Computed values

Crystal & Space group & System & Functional & Result & measured \\
\hline
wurtzite InP & P63mc & (10-10) surface, 10.7 Å film & DFT-LDA & ionization energy 5.29 eV & InP (F-43m): ionisation energy = 5.7 eV (sum of gap and electron affinity) \\
ordered Ta$_{0.5}$Nb$_{0.5}$N & Imm2, No. 44 & (100) surface plane, thickness t = 7.4 Å & SevenNet-l3i5 (machine-learned potential) & surface energy γ 2.66 J/m2 & - \\
SnGe2SeTe2 & P3m1 & (11-20) surface, 8.4 Å film & DFT (PBE) & ionization energy 4.55 eV & - \\
chalcopyrite CuGaSe2 & I-42d & (110) surface, 4.0 Å film & PBE+U & surface energy γ 0.28 J/m2 & - \\
TlAlPAs & Pm, No. 6 & (010) surface plane, thickness t = 18.7 Å & HSE06+D3(BJ) & theoretical bandgap 1.16 eV & - \\
ReRuB4 & P-6m2 & Cu substituting for Ru, 1 in 4 & r2SCAN meta-GGA & substitution energy E$_{sub}$ 2.34 eV & - \\
In$_{3}$PAs$_{2}$ & P3m1, No. 156 & (11$\bar{2}$0) surface plane, thickness t = 4.3 Å & PET-OMAD-S (machine-learned potential) & surface energy γ 0.49 J/m2 & - \\
LiTaO$_{3}$ & Cmcm, No. 63 & - & DFT (PBEsol) & heat of formation -2.60 eV atom⁻¹ & LiTaO3 (rhombohedral, R3c): formation enthalpy = -2.935 eV/atom (powder, 298 K, oxide melt solution calorimetry with thermochemical cycle) \\
ordered InSb$_{0.25}$As$_{0.75}$ & Cm, No. 8 & - & DFT (PBE) & volume 31.3 Å³ per atom & - \\
CdAg & P$\bar{6}$m2, No. 187 & (11$\bar{2}$0) surface plane, thickness t = 10.5 Å & PBE+D3 & theoretical bandgap 0.00 eV & bulk CdAg (Pm-3m): band gap = 0 eV (metallic, no gap) \\
epsilon-InSe & P$\bar{6}$m2, No. 187 & sheet, number of layers: 1 & PBE+D3 & energy of cleavage 0.28 J/m2 & - \\
ordered Hf$_{0.5}$Ti$_{0.5}$Ge & Amm2, No. 38 & (010) surface plane, thickness t = 7.7 Å & DFT (PBEsol) & N(E) within ~0.2 eV of E$_{F}$ 0.788 states/eV per atom & - \\
ordered PbZr$_{0.5}$Ti$_{0.5}$O$_{3}$ & Pmm2, No. 25 & substitutional Bi impurity at the Pb site ($\mathrm{Bi_{Pb}}$), Bi doping level: 25% & r2SCAN meta-GGA & total magnetic moment per cell 0.959 Bohr magnetons; largest atomic spin magnetic moment 0.437 Bohr magnetons & - \\
cubic Laves phase TiCo$_{2}$ & - & substitutional Sc impurity at the Ti site ($\mathrm{Sc_{Ti}}$), Sc doping level: 12.5% & DFT (PBEsol) & N(E) within ~0.4 eV of E$_{F}$ 1.382 states/eV per atom & - \\
ordered Mg$_{0.5}$Zn$_{0.5}$S & R3m, No. 160 & (11$\bar{2}$0) surface plane, thickness t = 5.8 Å & DFT (PBEsol) & E$_{vac}$ − E$_{CBM}$ 3.27 eV & - \\
CsNaK2Cl4 & Amm2 & - & r2SCAN meta-GGA & Na–neighbour distance averaged over the 8 closest atoms 3.422 Å & - \\